Simulation summary

Q: What does GGA-PBE give for Al3SbAs2 (space group #156)?
A: The density is 3.800 g/cm³, the mean distance to the nearest neighbour is 2.516 Å, the lattice constant a is 4.170 Å, the lattice constant c is 10.23 Å and the mean distance from the Sb site to its 4 nearest neighbours is 2.631 Å.

Q: What does GGA-PBEsol give for PbSi3C2Ge2 (space group #8)?
A: The density is 5.350 g/cm³, the mean distance to the nearest neighbour is 2.097 Å, the lattice constant a is 10.96 Å, the lattice constant b is 3.080 Å, the lattice constant c is 8.613 Å and the β of the conventional cell is 100.4 °.

Task: estimate the GGA-PBEsol result for 2H-silver cobalt oxide.
Answer: density 7.717 g/cm³, mean distance to the nearest neighbour 1.948 Å, lattice constant a 2.843 Å, lattice constant c 12.22 Å and mean distance from the Co site to its 6 nearest neighbours 1.895 Å

Q: What does GGA-PBE give for PbTi2SnSe6 (space group #123)?
A: The density is 5.942 g/cm³, the mean distance to the nearest neighbour is 2.704 Å, the lattice constant a is 4.993 Å, the lattice constant c is 10.04 Å and the mean distance from the Se site to its 2 nearest neighbours is 2.501 Å.

Task: estimate the GGA-PBEsol result for SrRuO3 (space group Imma) (at 5 GPa).
Answer: density 6.774 g/cm³, mean distance to the nearest neighbour 2.054 Å and shortest distance from Ru to another atom 1.959 Å
Experimentally, SrRuO3 (orthorhombic, Pnma) at ambient pressure has a density of 6.484 g/cm³.

Q: What does r²SCAN+D3(BJ) give for HfZr2SnSe8 (space group Cm)?
A: The density is 5.960 g/cm³, the mean distance to the nearest neighbour is 2.670 Å, the lattice constant a is 14.00 Å, the lattice constant b is 3.781 Å, the lattice constant c is 13.18 Å and the β of the conventional cell is 117.4 °.

Task: estimate the GGA-PBEsol result for BaMn2Bi2 (space group #139) (remark: not the ground state).
Answer: density 8.133 g/cm³, mean distance to the nearest neighbour 2.935 Å, lattice constant a 4.534 Å, lattice constant c 13.21 Å and mean distance from the Bi site to its 4 nearest neighbours 2.758 Å
In experiments on BaMn2Bi2 (I4/mmm), a = 4.49, c = 14.687 Å (ThCr2Si2-type tetragonal, 300 K, powder XRD).

Task: estimate the GGA-PBEsol result for GaAl2BAs4 (space group #8).
Answer: density 4.423 g/cm³, mean distance to the nearest neighbour 2.274 Å, lattice constant a 14.27 Å, lattice constant b 3.832 Å, lattice constant c 6.693 Å and β of the conventional cell 117.0 °

Q: What does GGA-PBE give for ZnO (space group P63mc)?
A: The density is 5.487 g/cm³, the mean distance to the nearest neighbour is 1.999 Å, the lattice constant a is 3.268 Å, the lattice constant c is 26.63 Å and the mean distance from the O site to its 4 nearest neighbours is 2.000 Å.
In experiments on ZnO (zincite, P63mc), the density is 5.6 g/cm³.

Q: What does GGA-PBEsol give for cubic LAO (-3% uniaxial strain along [110])?
A: The density is 6.733 g/cm³, the mean distance to the nearest neighbour is 2.015 Å, the shortest distance from La to its first shell of neighbours is 2.587 Å, the longest distance from La to its first shell of neighbours is 2.677 Å and the mean transverse strain is 0.695 %.
In the lab, unstrained LaAlO3 (perovskite, R-3c) shows a density of 6.532 g/cm³ (from unit-cell volume).

Task: estimate the PBE+D3(BJ) result for Sn2Pt3Se10 (space group P-3m1).
Answer: density 8.120 g/cm³, mean distance to the nearest neighbour 2.607 Å, lattice constant a 3.798 Å, lattice constant c 26.40 Å and mean distance from the Sn site to its 6 nearest neighbours 2.724 Å

Task: estimate the GGA-PBEsol result for Hf2V2N3 (space group R3m).
Answer: density 10.72 g/cm³, mean distance to the nearest neighbour 2.100 Å, lattice constant a 3.048 Å, lattice constant c 28.93 Å and mean distance from the V site to its first shell of neighbours 2.057 Å

Q: What does GGA-PBEsol give for LiPtGa2 (space group #225)?
A: The density is 9.966 g/cm³, the mean distance to the nearest neighbour is 2.644 Å, the lattice constant a is 6.105 Å and the mean distance from the Pt site to its 8 nearest neighbours is 2.644 Å.
Measurements on it find a = 6.055 Å (filled CaF2 type).

Task: estimate the GGA-PBEsol result for Ge3Sn (space group P-4m2).
Answer: density 5.423 g/cm³, mean distance to the nearest neighbour 2.543 Å, lattice constant a 4.181 Å, lattice constant c 11.79 Å and mean distance from the Sn site to its 4 nearest neighbours 2.618 Å

Task: estimate the GGA-PBE result for SiO2 (silicon dioxide) (space group #180).
Answer: density 2.371 g/cm³, mean distance to the nearest neighbour 1.623 Å, lattice constant a 5.107 Å, lattice constant c 5.588 Å and shortest distance from Si to another atom 1.623 Å
When it is measured, the density is 2.53 g/cm³ (β-quartz, high-temperature form) and a = 5.01, c = 5.47 Å (β-quartz).

Task: estimate the PBE+D3(BJ) result for SbB7P8 (space group #44).
Answer: density 2.822 g/cm³, mean distance to the nearest neighbour 1.904 Å, lattice constant a 3.331 Å, lattice constant b 27.09 Å, lattice constant c 5.806 Å and mean distance from the Sb site to its 3 nearest neighbours 2.250 Å

Task: estimate the GGA-PBE result for ordered InP0.5Sb0.5 (space group #115).
Answer: density 5.087 g/cm³, mean distance to the nearest neighbour 2.684 Å, lattice constant a 4.446 Å, lattice constant c 6.313 Å and mean distance from the Sb site to its 4 nearest neighbours 2.821 Å

Q: What does GGA-PBE give for MgCuO2 (space group Cm)?
A: The density is 4.144 g/cm³, the mean distance to the nearest neighbour is 1.971 Å, the lattice constant a is 11.87 Å, the lattice constant b is 3.291 Å, the lattice constant c is 7.637 Å and the β of the conventional cell is 105.1 °.

Task: estimate the GGA-PBE result for PbCNi3 (space group #221).
Answer: density 10.62 g/cm³, mean distance to the nearest neighbour 2.140 Å, lattice constant a 3.953 Å and mean distance from the Pb site to its 12 nearest neighbours 2.795 Å

Task: estimate the GGA-PBE result for PtPb2 (space group #157) (remark: doubtful).
Answer: density 12.76 g/cm³

Task: estimate the LDA result for SiSe2 (silicon diselenide) (space group #122).
Answer: density 4.236 g/cm³, mean distance to the nearest neighbour 2.277 Å, lattice constant a 5.666 Å, lattice constant c 9.086 Å and mean distance from the Se site to its 2 nearest neighbours 2.277 Å
In the lab, SiSe2 (phase not stated) shows a density of 3.665 g/cm³.

Q: What does GGA-PBEsol give for Mn2PdPtNi4 (space group Pmm2)?
A: The density is 11.14 g/cm³, the mean distance to the nearest neighbour is 2.508 Å, the lattice constant a is 3.614 Å, the lattice constant b is 3.673 Å, the lattice constant c is 7.256 Å and the mean distance from the Pd site to its 12 nearest neighbours is 2.611 Å.

Q: What does GGA-PBE give for RuAg (space group #166)?
A: The density is 11.04 g/cm³, the mean distance to the nearest neighbour is 2.752 Å, the lattice constant a is 2.752 Å, the lattice constant c is 14.38 Å and the mean distance from the Ru site to its 12 nearest neighbours is 2.813 Å.

Q: What does GGA-PBE give for GdCuAl (space group #194)?
A: The density is 6.719 g/cm³, the mean distance to the nearest neighbour is 2.757 Å, the lattice constant a is 4.453 Å, the lattice constant c is 7.133 Å and the mean distance from the Al site to its 3 nearest neighbours is 2.571 Å.